Relaxed structures from a DFT study of Be on Nb's site in Nb2O5 (C2/c)

They can include metastable forms and reference structures, such as a clean host or a free molecule. Learned potentials proposed many of the starting structures, and made any amorphous part.

A periodic cell (BeNb47O120, charge +2, atomic moments summing to 0.9 μB), relaxed in r2SCAN with forces of up to 0.15 eV/Å left:
168
Lattice="-12.7944 0 -0.0595 -3.5454 7.3394 -10.813 -3.5454 -7.3394 -10.813" pbc="T T T"
O -17.368 0.01 -20.885
O -7.41 0.503 -20.106
O -10.228 -0.378 -19.639
O -12.778 0.298 -19.2
Be -6.394 1.178 -19.191
O -15.644 -0.343 -18.758
O -11.724 -2.08 -18.254
O -18.247 0.399 -18.251
Nb -12.802 1.302 -17.681
O -14.612 1.968 -17.717
Nb -9.941 -1.168 -17.576
Nb -16.38 1.185 -17.605
Nb -6.384 -1.262 -17.542
O -8.144 -0.466 -17.544
O -17.351 -2.08 -16.974
O -10.977 0.377 -16.97
O -17.35 2.785 -17.01
O -13.511 -0.26 -16.537
O -7.094 -2.768 -16.407
O -7.085 2.176 -16.426
O -16.308 0.284 -16.051
O -9.938 2.756 -16.086
O -9.927 -2.162 -16.044
O -12.455 -2.776 -15.577
O -12.477 2.083 -15.623
O -6.046 -0.376 -15.516
Nb -13.498 -1.217 -15
Nb -10.625 1.248 -14.961
O -15.26 2.896 -14.96
Nb -13.475 3.615 -14.973
O -8.879 -4.442 -14.877
Nb -7.085 -3.766 -14.868
Nb -10.662 -3.696 -14.902
O -15.255 -1.985 -14.919
Nb -17.064 -1.285 -14.9
O -8.872 0.477 -14.9
Nb -7.069 1.19 -14.901
Nb -17.042 3.625 -14.95
O -11.657 -0.342 -14.272
O -11.714 4.56 -14.263
O -5.26 -2.837 -14.212
O -5.267 2.081 -14.234
O -14.174 0.322 -13.813
O -14.272 5.195 -13.849
O -14.214 -4.657 -13.685
O -7.773 -2.167 -13.743
O -7.794 2.727 -13.732
O -17.038 -5.193 -13.401
O -10.654 -2.692 -13.367
O -17.031 -0.301 -13.373
O -10.683 2.201 -13.401
O -17.026 4.612 -13.413
O -13.17 -2.011 -12.96
O -13.197 2.856 -12.894
O -6.764 5.259 -12.853
O -6.762 -4.54 -12.845
O -6.75 0.364 -12.848
Nb -14.069 -3.484 -12.288
Nb -11.262 -1.026 -12.34
Nb -14.193 1.286 -12.261
Nb -14.222 6.126 -12.324
Nb -11.342 -6.12 -12.238
Nb -7.784 -6.083 -12.18
O -9.59 -5.362 -12.207
Nb -4.937 -3.655 -12.18
O -15.929 -3.004 -12.173
Nb -7.719 -1.207 -12.202
O -9.521 -0.382 -12.206
Nb -4.968 1.283 -12.178
O -15.969 2.005 -12.249
Nb -11.388 3.747 -12.225
Nb -7.799 3.719 -12.204
O -9.598 4.442 -12.215
Nb -4.956 6.147 -12.188
O -12.477 -4.577 -11.568
O -12.358 0.404 -11.612
O -5.961 -2.09 -11.54
O -5.984 2.816 -11.536
O -12.422 5.319 -11.507
O -8.514 -2.701 -11.056
O -14.871 -0.299 -11.108
O -8.506 7.037 -11.054
O -8.505 2.188 -11.034
O -14.882 4.737 -11.012
O -11.384 -2.095 -10.754
O -11.367 -7.091 -10.669
O -11.372 2.758 -10.697
O -4.93 -4.63 -10.641
O -4.948 0.296 -10.64
O -4.944 5.177 -10.649
O -7.503 -5.24 -10.185
O -13.946 -2.909 -10.232
O -7.465 -0.35 -10.156
O -13.881 2.101 -10.215
O -7.456 4.532 -10.162
O -13.933 -6.018 -9.931
Nb -11.991 -3.545 -9.676
O -10.296 -4.423 -9.578
Nb -14.91 -1.264 -9.56
Nb -5.572 -6.181 -9.502
Nb -8.481 -3.72 -9.533
O -3.889 -1.98 -9.493
Nb -5.676 -1.23 -9.479
O -10.293 0.478 -9.539
Nb -12.077 1.191 -9.534
Nb -8.498 1.192 -9.507
O -3.869 2.919 -9.502
Nb -14.884 3.641 -9.532
Nb -5.664 3.635 -9.473
Nb -11.912 6.012 -9.482
Nb -8.394 6.106 -9.492
O -10.204 5.288 -9.431
O -12.991 -5.436 -9.042
O -6.707 -2.791 -8.852
O -13.086 -0.378 -8.914
O -13.079 4.559 -8.883
O -6.692 2.093 -8.831
O -9.241 -2.147 -8.375
O -2.833 -4.639 -8.255
O -2.814 0.281 -8.346
O -9.216 2.722 -8.335
O -2.826 5.155 -8.293
O -5.709 -5.159 -7.966
O -12.125 -2.777 -8.035
O -12.074 2.173 -7.999
O -5.661 -0.274 -7.935
O -5.663 4.619 -7.941
O -8.227 -4.501 -7.484
O -14.596 -2.071 -7.53
O -8.185 0.372 -7.468
O -14.586 2.812 -7.512
O -11.008 -0.47 -6.853
Nb -6.377 -3.619 -6.84
Nb -2.803 -3.585 -6.772
O -4.609 -2.884 -6.789
Nb -12.784 -1.183 -6.843
Nb -9.209 -1.184 -6.838
Nb -6.397 1.28 -6.786
Nb -2.817 1.257 -6.8
O -4.598 1.986 -6.793
Nb -12.783 3.707 -6.819
Nb -9.215 3.72 -6.812
O -11.008 4.442 -6.814
O -13.803 0.354 -6.192
O -7.418 -2.075 -6.147
O -7.418 2.82 -6.118
O -9.942 -2.731 -5.684
O -3.53 -0.283 -5.628
O -9.943 2.202 -5.624
O -12.788 -2.181 -5.321
O -6.386 0.29 -5.252
O -12.783 2.722 -5.289
O -8.915 -0.339 -4.769
O -2.508 -2.811 -4.736
O -2.507 2.066 -4.744
O -5.328 -1.98 -4.087
Nb -7.11 -1.266 -4.129
Nb -3.533 -1.258 -4.085
O -11.714 0.446 -4.138
Nb -13.495 1.167 -4.13
Nb -9.937 1.191 -4.109
O -1.727 -0.369 -3.423
O -8.137 2.1 -3.412
O -4.235 0.282 -2.913
O -7.114 -0.282 -2.564
O -9.636 0.344 -2.055
O -12.431 -0.426 -1.424
O -2.428 0.363 -0.689

A periodic cell (BeNb19O50, charge -3), relaxed in r2SCAN with forces of up to 0.34 eV/Å left:
70
Lattice="6.3972 -7.3394 0.0298 -7.8231 -2.4465 5.3619 -4.9713 -7.3394 -5.4214" pbc="T T T"
Nb -0.457 -13.58 -4.099
Nb -3.516 -11.136 -4.069
O -5.102 -6.682 -4.053
Be -3.649 -5.559 -4.032
O -1.654 -15.082 -3.443
O -1.746 -10.186 -3.426
O 2.127 -11.897 -2.911
O -4.266 -9.547 -2.936
O -0.672 -12.546 -2.553
O -7.09 -10.102 -2.584
O -0.711 -7.613 -2.564
O -3.247 -11.918 -2.038
O 3.143 -9.428 -2.002
O -3.233 -7.025 -1.902
O -6.049 -12.66 -1.454
Nb -1.492 -11.12 -1.396
Nb 2.073 -10.988 -1.361
O 0.307 -10.279 -1.371
Nb -4.236 -8.553 -1.411
Nb -7.805 -8.537 -1.428
O -6.028 -7.808 -1.408
Nb -1.526 -6.12 -1.419
O 0.331 -5.392 -1.427
Nb -4.352 -13.594 -1.274
Nb 2.103 -6.065 -1.319
O -8.808 -11.929 -0.819
O -2.416 -14.341 -0.727
O -2.451 -9.477 -0.716
O 4.005 -7 -0.669
O -2.46 -4.536 -0.724
O -4.989 -14.909 -0.158
O -4.987 -10.064 -0.207
O 1.451 -7.646 -0.209
O -4.988 -5.191 -0.214
O 1.426 -2.788 -0.19
O -7.813 -14.411 0.112
O -7.772 -9.519 0.103
O -1.407 -7.072 0.138
O -1.436 -12.016 0.184
O -1.41 -2.187 0.16
O -10.256 -10.287 0.504
O -3.948 -12.585 0.664
O -3.955 -7.716 0.697
O 2.45 -5.294 0.654
O -3.94 -2.825 0.658
O -6.781 -11.78 1.24
Nb -5.037 -11.067 1.315
Nb -8.651 -11.033 1.256
O -0.33 -9.325 1.315
Nb -2.145 -8.654 1.286
O -6.794 -6.936 1.303
Nb -8.623 -6.269 1.308
Nb -5.026 -6.172 1.338
O -0.361 -4.474 1.292
Nb -2.142 -3.758 1.306
Nb 1.467 -8.593 1.361
O -9.742 -7.72 1.889
O -3.152 -5.297 1.947
O -3.149 -10.176 1.975
O -5.666 -9.54 2.51
O 0.742 -7.104 2.5
O -5.652 -4.679 2.522
O -2.111 -7.645 2.816
O -8.563 -5.244 2.827
O -4.653 -7.023 3.341
O -4.64 -2.114 3.333
Nb -2.882 -11.016 3.997
O -1.094 -10.284 3.967
Nb -2.834 -6.097 3.986
Nb -5.705 -3.604 4.09

A periodic cell (BeNb19O50, charge -3), relaxed in r2SCAN with forces of up to 0.31 eV/Å left:
70
Lattice="6.3972 -7.3394 0.0298 -7.8231 -2.4465 5.3619 -4.9713 -7.3394 -5.4214" pbc="T T T"
Nb -0.493 -13.569 -4.095
Nb -3.529 -11.111 -4.066
O -5.227 -6.818 -4.045
O -1.694 -15.068 -3.426
O -1.745 -10.168 -3.422
O 2.138 -11.881 -2.938
O -4.269 -9.533 -2.924
O -7.087 -10.078 -2.582
O -0.704 -7.594 -2.556
O -0.673 -12.528 -2.523
O -3.248 -11.901 -2.03
O 3.148 -9.414 -2
O -3.221 -6.994 -1.924
O -6.041 -12.656 -1.435
Nb -1.484 -11.101 -1.413
Nb 2.08 -10.967 -1.379
O 0.317 -10.257 -1.375
Nb -7.798 -8.51 -1.424
Nb -4.223 -8.516 -1.415
O -6.026 -7.792 -1.383
Nb -1.511 -6.099 -1.407
O 0.328 -5.362 -1.428
Nb -4.339 -13.579 -1.268
Nb 2.106 -6.045 -1.327
O -8.807 -11.916 -0.814
O -2.4 -14.31 -0.717
O -2.448 -9.448 -0.72
O 3.977 -6.978 -0.674
O -2.464 -4.52 -0.733
O -4.976 -10.04 -0.207
O 1.435 -7.625 -0.206
O -4.979 -5.17 -0.223
O 1.417 -2.761 -0.182
O -4.955 -14.914 -0.142
O -7.805 -14.399 0.125
O -7.777 -9.501 0.104
O -1.405 -7.051 0.149
O -1.428 -11.969 0.195
O -1.42 -2.172 0.152
O -10.25 -10.27 0.512
O 2.421 -5.271 0.65
O -3.944 -2.809 0.65
O -3.941 -12.568 0.67
O -3.95 -7.69 0.694
O -6.776 -11.76 1.24
Nb -8.642 -11.013 1.262
Nb -5.027 -11.047 1.308
O -0.335 -9.314 1.322
Nb -2.143 -8.631 1.283
O -6.768 -6.91 1.31
Nb -8.561 -6.197 1.304
Nb -4.997 -6.131 1.341
O -0.371 -4.454 1.29
Nb -2.145 -3.726 1.306
Nb 1.46 -8.578 1.357
Be -11.251 -7.844 1.356
O -9.681 -7.669 1.903
O -3.153 -10.153 1.982
O -3.145 -5.274 1.95
O -5.672 -9.522 2.508
O 0.726 -7.092 2.511
O -5.646 -4.657 2.529
O -2.113 -7.627 2.82
O -8.539 -5.197 2.836
O -4.647 -7.006 3.346
O -4.642 -2.099 3.34
Nb -2.874 -10.977 4.003
O -1.09 -10.25 3.974
Nb -2.83 -6.086 4.001
Nb -5.698 -3.577 4.101

A periodic cell (BeNb19O50, charge +1), relaxed in r2SCAN with forces of up to 0.69 eV/Å left:
70
Lattice="6.3972 -7.3394 0.0298 -7.8231 -2.4465 5.3619 -4.9713 -7.3394 -5.4214" pbc="T T T"
Nb -0.813 -13.439 -4.064
O 2.15 -12.945 -4.056
Nb -3.564 -10.973 -4.115
O -5.23 -6.637 -3.99
Be -2.779 -6.536 -3.675
O -1.711 -15.033 -3.438
O -1.744 -10.141 -3.401
O 2.002 -11.952 -2.98
O -4.274 -9.467 -2.942
O -7.104 -10.053 -2.58
O -0.762 -12.479 -2.522
O -0.661 -7.61 -2.532
O -3.249 -11.803 -2.095
O -3.144 -6.988 -2.115
O 3.159 -9.464 -2.037
Nb -4.137 -13.289 -1.417
Nb -7.793 -8.543 -1.405
Nb -4.232 -8.447 -1.421
O -6.036 -7.757 -1.422
Nb 2.175 -6.09 -1.384
O 0.4 -5.321 -1.351
O -5.989 -12.819 -1.314
Nb 2.179 -10.966 -1.333
Nb -1.388 -10.909 -1.349
O 0.398 -10.234 -1.337
Nb -1.36 -6.07 -1.34
O -8.831 -11.865 -0.753
O -2.593 -14.409 -0.686
O -2.45 -9.395 -0.738
O 3.952 -6.983 -0.694
O -2.44 -4.537 -0.734
O -4.942 -10.066 -0.268
O 1.424 -7.587 -0.172
O -4.974 -5.176 -0.236
O 1.405 -2.691 -0.232
O -7.842 -14.4 0.127
O -1.515 -11.987 0.115
O -7.74 -9.503 0.118
O -1.408 -7.053 0.186
O -1.419 -2.151 0.151
O -4.021 -12.695 0.633
O -10.257 -10.097 0.623
O -3.954 -7.673 0.642
O -3.958 -2.816 0.572
O 2.445 -5.219 0.692
O -6.751 -11.77 1.258
Nb -8.556 -11.042 1.287
Nb -4.986 -11.047 1.26
O -0.376 -9.328 1.297
Nb -2.182 -8.593 1.324
Nb 1.39 -8.599 1.343
O -6.772 -6.861 1.273
Nb -8.591 -6.22 1.308
Nb -4.999 -6.114 1.331
O -0.355 -4.431 1.34
Nb -2.137 -3.711 1.307
O -3.174 -10.164 1.959
O -9.54 -7.774 1.959
O -3.147 -5.237 1.974
O -5.687 -9.529 2.454
O -5.664 -4.59 2.518
O 0.717 -7.099 2.566
O -8.558 -5.178 2.808
O -2.139 -7.625 2.861
O -4.647 -6.985 3.341
O -4.629 -2.073 3.313
Nb -2.831 -10.962 3.997
O -1.07 -10.199 4.036
Nb -2.85 -6.071 4.023
Nb -5.666 -3.552 4.058

A periodic cell (BeNb19O50, atomic moments summing to 0.9 μB), relaxed in r2SCAN with forces of up to 0.19 eV/Å left:
70
Lattice="6.3972 -7.3394 0.0298 -7.8231 -2.4465 5.3619 -4.9713 -7.3394 -5.4214" pbc="T T T"
Nb -3.561 -11.046 -4.177
Nb -0.594 -13.55 -4.079
O -5.266 -6.812 -3.97
O -1.723 -15.039 -3.401
O -1.746 -10.166 -3.44
Be -4.022 -6.144 -3.292
O -4.271 -9.494 -2.963
O 2.035 -11.982 -2.803
O -0.784 -7.6 -2.563
O -0.75 -12.48 -2.533
O -7.093 -10.076 -2.532
O -3.276 -11.801 -2.105
O 3.167 -9.432 -2.049
O -3.316 -6.919 -2.034
Nb -1.318 -10.852 -1.542
Nb -4.135 -13.272 -1.404
O 0.391 -10.14 -1.355
Nb -4.26 -8.562 -1.408
Nb -7.813 -8.51 -1.431
O -6.045 -7.792 -1.383
O 0.3 -5.377 -1.443
O -5.995 -12.819 -1.31
Nb 2.184 -10.974 -1.328
Nb -1.481 -6.145 -1.347
Nb 2.095 -6.061 -1.345
O -8.811 -11.915 -0.817
O -2.442 -9.392 -0.791
O -2.492 -14.302 -0.715
O 3.951 -6.988 -0.658
O -2.451 -4.528 -0.729
O 1.375 -2.763 -0.299
O -4.968 -10.083 -0.245
O 1.413 -7.594 -0.174
O -4.993 -5.143 -0.194
O -7.818 -14.426 0.145
O -1.442 -11.838 0.102
O -7.796 -9.464 0.133
O -1.412 -7.061 0.186
O -1.423 -2.168 0.157
O -10.302 -10.325 0.501
O -3.998 -12.651 0.627
O 2.409 -5.24 0.647
O -3.939 -7.704 0.654
O -3.939 -2.788 0.686
O -10.586 -8.083 1.054
O -6.802 -11.77 1.24
Nb -8.653 -10.961 1.199
Nb -8.434 -5.936 1.156
Nb -5.072 -11.071 1.306
O -0.36 -9.322 1.315
Nb -2.184 -8.656 1.328
O -6.773 -6.873 1.257
Nb -4.971 -6.147 1.332
O -0.373 -4.436 1.323
Nb -2.156 -3.709 1.338
Nb 1.414 -8.582 1.367
O -9.59 -7.658 1.846
O -3.175 -10.183 1.954
O -3.131 -5.275 1.964
O -5.697 -9.545 2.492
O -5.667 -4.644 2.48
O 0.699 -7.122 2.613
O -2.14 -7.658 2.85
O -8.553 -5.193 2.808
O -4.658 -7.015 3.341
O -4.652 -2.075 3.358
Nb -2.879 -10.972 4.012
O -1.104 -10.222 3.978
Nb -2.847 -6.11 4.022
Nb -5.715 -3.578 4.02

A periodic cell (BeNb19O50, atomic moments summing to 0.9 μB), relaxed in r2SCAN with forces of up to 0.53 eV/Å left:
70
Lattice="6.3972 -7.3394 0.0298 -7.8231 -2.4465 5.3619 -4.9713 -7.3394 -5.4214" pbc="T T T"
Nb -0.808 -13.414 -4.084
Nb -3.552 -10.948 -4.118
O -5.275 -6.897 -4.123
O -1.699 -15 -3.423
O -1.723 -10.156 -3.404
Be -3.32 -5.811 -3.264
O -4.237 -9.438 -2.956
O 2.155 -11.929 -2.825
O -0.705 -12.483 -2.518
O -7.084 -10.051 -2.548
O -0.706 -7.591 -2.505
O -3.228 -11.804 -2.097
O 3.167 -9.394 -2.035
O -3.239 -6.885 -2.03
Nb -4.118 -13.28 -1.417
Nb -1.362 -10.907 -1.365
Nb -7.788 -8.544 -1.412
Nb -4.226 -8.444 -1.402
O -6.028 -7.757 -1.416
Nb 2.17 -6.099 -1.393
O 0.396 -5.317 -1.352
O -5.969 -12.809 -1.32
Nb 2.181 -10.936 -1.325
O 0.39 -10.188 -1.317
Nb -1.361 -6.069 -1.332
O -8.777 -11.92 -0.804
O -2.438 -9.382 -0.765
O -2.583 -14.399 -0.682
O 3.943 -6.972 -0.709
O -2.421 -4.505 -0.689
O -4.94 -10.062 -0.269
O 1.403 -2.753 -0.281
O 1.437 -7.583 -0.175
O -4.971 -5.138 -0.196
O -7.753 -14.442 0.146
O -1.516 -11.977 0.108
O -7.752 -9.467 0.139
O -1.402 -7.046 0.193
O -1.4 -2.15 0.155
O -10.223 -10.297 0.497
O -4.023 -12.69 0.628
O -3.941 -7.682 0.647
O -12.014 -8.725 0.749
O 2.468 -5.219 0.701
O -3.919 -2.774 0.691
O -6.773 -11.749 1.24
Nb -5.021 -11.061 1.261
Nb -8.616 -10.985 1.285
O -0.364 -9.33 1.289
Nb -2.181 -8.612 1.322
O -6.781 -6.874 1.271
Nb -8.591 -6.212 1.306
Nb -5.004 -6.113 1.34
Nb -2.136 -3.721 1.328
Nb 1.398 -8.595 1.352
O -0.331 -4.411 1.366
O -3.179 -10.158 1.94
O -9.624 -7.699 2.001
O -3.101 -5.267 1.974
O -5.71 -9.512 2.431
O -5.621 -4.633 2.503
O 0.721 -7.103 2.577
O -8.552 -5.168 2.799
O -2.11 -7.654 2.86
O -4.624 -7.01 3.348
O -4.631 -2.064 3.329
Nb -2.859 -10.971 4.001
O -1.072 -10.243 3.956
Nb -2.82 -6.096 4.026
Nb -5.673 -3.553 4.051

A periodic cell (BeNb19O50, charge +3), relaxed in HSE06 with forces of up to 0.24 eV/Å left:
70
Lattice="6.3972 -7.3394 0.0298 -7.8231 -2.4465 5.3619 -4.9713 -7.3394 -5.4214" pbc="T T T"
Nb -0.588 -13.528 -4.112
Nb -3.457 -10.945 -4.137
O -5.381 -6.898 -3.919
Be -3.974 -7.577 -3.49
O -1.759 -10.045 -3.432
O -1.763 -14.97 -3.323
O -4.238 -9.16 -2.988
O -0.793 -12.407 -2.632
O -7.138 -10.002 -2.574
O -0.818 -7.573 -2.644
O -3.304 -11.69 -2.074
O 3.141 -9.52 -2.031
O -3.35 -7.05 -1.997
Nb -1.311 -10.913 -1.497
O 0.467 -10.317 -1.423
Nb -7.867 -8.44 -1.416
Nb -1.604 -6.177 -1.408
O 0.247 -5.469 -1.434
Nb -4.176 -13.095 -1.301
O -6.04 -12.821 -1.294
O -6.087 -7.929 -1.252
Nb 2.024 -5.994 -1.308
Nb -4.275 -8.651 -1.201
Nb 2.238 -10.773 -0.886
O -2.535 -14.245 -0.716
O -8.893 -11.87 -0.74
O -2.445 -9.45 -0.711
O -2.519 -4.547 -0.704
O 3.955 -7 -0.615
O -4.951 -5.159 -0.21
O 1.419 -2.629 -0.197
O -4.967 -10.144 -0.149
O 1.424 -7.5 -0.054
O -1.453 -11.879 0.045
O -7.851 -14.42 0.074
O -7.991 -9.499 0.078
O -1.503 -7.064 0.113
O -1.5 -2.22 0.107
O -10.587 -8.649 0.254
O -3.992 -12.571 0.64
O 2.362 -5.126 0.61
O -10.611 -10.032 0.705
O -3.976 -7.69 0.652
O -4.014 -2.686 0.721
Nb -8.465 -10.994 1.225
Nb -8.447 -5.96 1.21
O -6.755 -11.715 1.346
Nb -2.143 -8.616 1.341
O -10.837 -7.818 1.281
O -6.739 -6.759 1.282
Nb -4.932 -6.139 1.305
O -0.364 -9.198 1.376
Nb -2.038 -3.688 1.407
Nb -4.987 -10.997 1.473
Nb 1.337 -8.297 1.544
O -0.293 -4.287 1.452
O -3.187 -10.119 2.024
O -9.631 -7.521 1.958
O -3.158 -5.191 1.988
O -5.689 -4.581 2.429
O -5.682 -9.546 2.591
O 0.668 -6.966 2.696
O -8.541 -5.085 2.741
O -2.205 -7.574 2.795
O -4.713 -6.973 3.341
O -4.694 -2.086 3.344
Nb -5.682 -3.638 3.911
O -1.091 -10.302 4.022
Nb -2.894 -6.092 4.008
Nb -2.846 -10.929 4.052

A periodic cell (BeNb19O50, charge +2, net moment 1 μB), relaxed in HSE06 with forces of up to 0.34 eV/Å left:
70
Lattice="6.3972 -7.3394 0.0298 -7.8231 -2.4465 5.3619 -4.9713 -7.3394 -5.4214" pbc="T T T"
Nb -3.549 -10.999 -4.152
Nb -0.702 -13.514 -4.114
O -5.427 -6.76 -3.863
O -1.751 -15.018 -3.371
O -1.725 -10.063 -3.439
Be -4.352 -6.153 -2.955
O -4.255 -9.499 -2.892
O 2.102 -11.972 -2.736
O -0.829 -12.413 -2.641
O -7.14 -10.06 -2.615
O -0.776 -7.657 -2.586
O -3.303 -11.81 -2.151
O 3.196 -9.458 -2.022
O -3.384 -6.962 -1.991
Nb -4.162 -13.266 -1.452
Nb -1.329 -10.865 -1.536
Nb -7.828 -8.532 -1.453
Nb -4.238 -8.618 -1.366
Nb -1.478 -6.156 -1.382
Nb 2.109 -6.065 -1.368
O 0.302 -5.476 -1.447
O -6.029 -12.896 -1.335
Nb 2.221 -10.94 -1.297
O 0.38 -10.248 -1.337
O -6.064 -7.934 -1.343
O -2.451 -9.438 -0.764
O -2.539 -14.351 -0.741
O -8.868 -11.854 -0.725
O 3.965 -7.003 -0.658
O -2.43 -4.574 -0.744
O -4.948 -10.125 -0.171
O -4.921 -5.163 -0.165
O 1.464 -7.574 -0.12
O 1.47 -2.533 -0.127
O -1.472 -11.905 0.025
O -7.881 -14.415 0.058
O -7.881 -9.545 0.064
O -1.456 -7.081 0.11
O -1.44 -2.189 0.089
O -4.01 -12.664 0.59
O 2.363 -5.16 0.604
O -10.316 -9.671 0.723
O -3.943 -7.717 0.653
O -3.938 -2.769 0.662
O -10.421 -8.401 0.916
Nb -8.436 -5.976 1.105
O -6.743 -6.806 1.229
Nb -8.389 -11.052 1.263
Nb -4.881 -11.057 1.342
O -0.353 -9.227 1.328
Nb -2.14 -8.611 1.326
Nb -4.925 -6.2 1.281
O -0.361 -4.319 1.287
Nb -2.161 -3.704 1.315
O -6.702 -11.747 1.365
Nb 1.441 -8.558 1.363
O -9.482 -7.849 1.754
O -3.157 -10.158 1.95
O -3.163 -5.23 1.983
O -5.711 -4.63 2.422
O -5.644 -9.557 2.539
O 0.727 -7.091 2.61
O -8.593 -5.188 2.689
O -2.195 -7.619 2.796
O -4.691 -6.994 3.331
O -4.678 -2.126 3.349
Nb -5.692 -3.67 3.875
Nb -2.855 -10.97 4.021
O -1.078 -10.323 3.961
Nb -2.887 -6.085 4.008

A periodic cell (BeNb19O50, charge +1), relaxed in HSE06 with forces of up to 0.20 eV/Å left:
70
Lattice="6.3972 -7.3394 0.0298 -7.8231 -2.4465 5.3619 -4.9713 -7.3394 -5.4214" pbc="T T T"
Nb -0.653 -13.517 -4.098
Nb -3.544 -11 -4.137
O -5.361 -6.729 -3.914
O -1.738 -15.006 -3.394
O -1.737 -10.077 -3.42
Be -4.071 -6.165 -3.234
O -4.258 -9.498 -2.87
O 2.154 -11.993 -2.764
O -0.81 -12.423 -2.629
O -7.137 -10.051 -2.621
O -0.753 -7.644 -2.562
O -3.296 -11.818 -2.135
O 3.169 -9.45 -2.031
O -3.337 -6.96 -1.997
Nb -1.352 -10.897 -1.49
Nb -4.159 -13.274 -1.44
Nb -4.248 -8.566 -1.371
Nb -7.828 -8.537 -1.441
O -6.058 -7.904 -1.367
Nb -1.488 -6.137 -1.383
Nb 2.109 -6.055 -1.354
O 0.306 -5.458 -1.447
O -6.026 -12.895 -1.33
Nb 2.205 -10.972 -1.331
O 0.375 -10.281 -1.339
O -2.445 -9.437 -0.752
O -2.554 -14.357 -0.733
O -8.858 -11.862 -0.731
O 3.967 -6.999 -0.663
O -2.438 -4.559 -0.735
O -4.935 -10.09 -0.163
O 1.457 -7.565 -0.125
O -4.931 -5.141 -0.147
O 1.461 -2.559 -0.126
O -1.507 -11.948 0.033
O -7.88 -14.411 0.062
O -7.821 -9.514 0.058
O -1.463 -7.071 0.107
O -1.45 -2.182 0.074
O -4.033 -12.662 0.599
O 2.365 -5.157 0.61
O -10.284 -9.931 0.692
O -3.953 -7.685 0.665
O -3.938 -2.753 0.659
O -10.527 -8.536 0.985
Nb -8.497 -6.054 1.132
O -6.755 -6.777 1.244
O -6.746 -11.684 1.325
Nb -4.944 -11.053 1.331
Nb -8.501 -11.01 1.274
O -0.352 -9.209 1.326
Nb -2.153 -8.612 1.324
Nb -4.936 -6.165 1.308
O -0.366 -4.311 1.295
Nb -2.165 -3.693 1.308
Nb 1.451 -8.556 1.358
O -9.517 -7.895 1.761
O -3.159 -10.151 1.953
O -3.156 -5.221 1.985
O -5.637 -9.537 2.546
O -5.674 -4.609 2.5
O 0.727 -7.083 2.608
O -8.625 -5.214 2.691
O -2.195 -7.612 2.793
O -4.687 -6.986 3.339
O -4.665 -2.096 3.34
Nb -5.691 -3.607 3.947
Nb -2.879 -10.963 4
O -1.094 -10.318 3.961
Nb -2.891 -6.073 4.013

A periodic cell (BeNb19O50, net moment 1 μB), relaxed in HSE06 with forces of up to 0.36 eV/Å left:
70
Lattice="6.3972 -7.3394 0.0298 -7.8231 -2.4465 5.3619 -4.9713 -7.3394 -5.4214" pbc="T T T"
Nb -0.692 -13.507 -4.072
Nb -3.54 -10.986 -4.143
O -5.434 -6.757 -3.83
O -1.752 -10.07 -3.464
O -1.76 -15.008 -3.344
Be -4.052 -6.188 -3.281
O -4.262 -9.482 -2.884
O 2.181 -11.999 -2.796
O -0.822 -12.41 -2.619
O -7.159 -10.038 -2.598
O -0.795 -7.585 -2.635
O -3.295 -11.809 -2.121
O 3.2 -9.445 -2.01
O -3.347 -6.958 -2.022
Nb -4.128 -13.273 -1.405
Nb 2.205 -10.978 -1.357
Nb -1.357 -10.919 -1.431
O 0.402 -10.276 -1.361
Nb -7.851 -8.524 -1.414
Nb -4.224 -8.54 -1.385
Nb -1.439 -6.048 -1.437
O -6.001 -12.9 -1.285
O -6.084 -7.936 -1.314
Nb 2.161 -6.055 -1.334
O 0.365 -5.458 -1.324
O -2.475 -9.42 -0.755
O -2.557 -14.354 -0.677
O -8.845 -11.877 -0.737
O -2.428 -4.529 -0.693
O 3.957 -6.975 -0.648
O -4.954 -10.092 -0.167
O -4.914 -5.142 -0.177
O 1.441 -2.637 -0.2
O 1.475 -7.573 -0.103
O -1.479 -11.918 0.019
O -7.866 -14.419 0.067
O -7.952 -9.533 0.082
O -1.488 -7.074 0.058
O -1.44 -2.14 0.111
O -3.991 -12.617 0.638
O -10.506 -10.116 0.585
O 2.372 -5.159 0.644
O -10.957 -8.892 0.667
O -3.964 -7.681 0.651
O -3.942 -2.746 0.67
Nb -8.449 -11.067 1.275
Nb -4.888 -11.007 1.345
O -0.355 -9.207 1.317
Nb -2.136 -8.545 1.28
O -6.731 -6.758 1.261
Nb -4.952 -6.157 1.291
Nb -8.554 -6.128 1.307
O -0.368 -4.292 1.325
Nb -2.171 -3.686 1.325
O -6.72 -11.7 1.364
Nb 1.448 -8.565 1.37
O -3.179 -10.085 1.949
O -3.137 -5.208 1.997
O -9.336 -7.552 2.104
O -5.664 -4.612 2.448
O -5.658 -9.529 2.559
O 0.736 -7.073 2.639
O -8.528 -5.031 2.732
O -2.17 -7.578 2.777
O -4.663 -6.984 3.339
O -4.687 -2.11 3.349
Nb -5.708 -3.628 3.916
Nb -2.854 -10.956 4.018
O -1.074 -10.272 3.989
Nb -2.865 -6.079 4.018
